Computed values

crystal & symmetry & case & functional & energy of Mn²⁺'s emission [eV] \\
\hline
CaZn₂F₆ & Pbcn, No. 60 & ion: Mn2+, site: Zn & a hybrid's calculation of manganese's light (HSE06 ΔSCF on r2SCAN+U's structure, scaled to measurement) & 2.122 \\